compound; symmetry; case; method; remark; result; measured
matlockite-type BaFI; -; sulfur replacing iodine, 25% S-doped; LDA; -; "computed widest gap near the Fermi level 3.459 eV; computed gap between filled and empty levels 0.000 eV"; -
α-cristobalite GeO₂; -; -; GW (G0W0@r2SCAN); -; "computed widest gap near the Fermi level 6.558 eV; computed gap between filled and empty levels 6.558 eV"; GeO2 (rutile, P42/mnm): band gap = 4.68 eV (10 K, optical absorption)
In₇Te₁₀; R32; -; evGW@r2SCAN; -; "computed widest gap near the Fermi level 2.171 eV; computed gap between filled and empty levels 2.171 eV"; -
CaN₂Si; Pna2₁; sulfur replacing nitrogen (site 2 of 2), 1 out of 16; HSE; -; "computed widest gap near the Fermi level 4.061 eV; computed gap between filled and empty levels 0.000 eV"; undoped CaN2Si (orthorhombic, Pbca): optical gap = 4.16 eV (approximate value, diffuse reflection spectrum)
As₅Ga₄In₂Sb; C2; -; r2SCAN+rVV10+SOC; -; "computed widest gap near the Fermi level 0.247 eV; computed gap between filled and empty levels 0.247 eV"; -
LiNbO3-type ZnGeO3; R3c; Co substituting for Zn, 1 in 8; HSE; -; "computed widest gap near the Fermi level 2.814 eV; computed gap between filled and empty levels 2.814 eV; net spin moment of the cell 3 μB; largest spin moment on one atom 2.652 μB"; -
AgGaSTe; Cc; In substituting for Ga, 1 in 8; r2SCANh; -; "computed widest gap near the Fermi level 1.596 eV; computed gap between filled and empty levels 1.596 eV"; -
As₃Ga₇P₄; Cm; neutral antisite arsenic on the phosphorus sublattice (site 2 of 4), 42-atom supercell; r²SCAN; -; "computed widest gap near the Fermi level 1.538 eV; computed gap between filled and empty levels 1.538 eV"; -
CdMgO₄Zn₂; I4̄2m; -; HSE; -; "computed widest gap near the Fermi level 2.461 eV; computed gap between filled and empty levels 2.461 eV"; -
delafossite AgAlO₂; R3̄m; cobalt replacing silver, 1 out of 7; HSEsol; -; "computed widest gap near the Fermi level 1.964 eV; computed gap between filled and empty levels 1.964 eV; net spin moment of the cell 2 μB; largest spin moment on one atom 2.084 μB"; undoped AgAlO2 (3-layer polytype, R-3m): band gap = 3.2 eV (powder, diffuse reflectance)
Cd₃Hg₂Te₅; Cm; neutral vacant tellurium site (next to 3 Cd and 1 Hg), 30-atom supercell; HSE12; -; "computed widest gap near the Fermi level 1.365 eV; computed gap between filled and empty levels 1.365 eV"; -
MgS₃Te₂Zn₄; Cm; neutral vacant tellurium site (next to 1 Mg and 3 Zn), 30-atom supercell; HSE; -; "computed widest gap near the Fermi level 1.581 eV; computed gap between filled and empty levels 1.581 eV"; -
BiKS₂; P3̄m1; neutral antisite bismuth on the sulfur sublattice, 36-atom supercell; DD-RSH-CAM; -; "computed widest gap near the Fermi level 0.888 eV; largest spin moment on one atom 0.315 μB"; undoped BiKS2 (R-3m): band gap = 1.55 eV (powder, diffuse reflectance)
B₂Ga₂O₇Sr; Cmcm; -; r2SCAN+D3(BJ)-ATM; -; "computed widest gap near the Fermi level 4.892 eV; computed gap between filled and empty levels 4.892 eV"; -
K2P2O5F2; C2/c; neutral Cu interstitial, 44-atom cell; PBEsol+U; -; "computed widest gap near the Fermi level 3.354 eV; computed gap between filled and empty levels 0.000 eV"; -
MgVO3; Cmcm; Bi substituting for Mg, 1 in 6; r²SCAN; doubtful; computed widest gap near the Fermi level 1.823 eV; -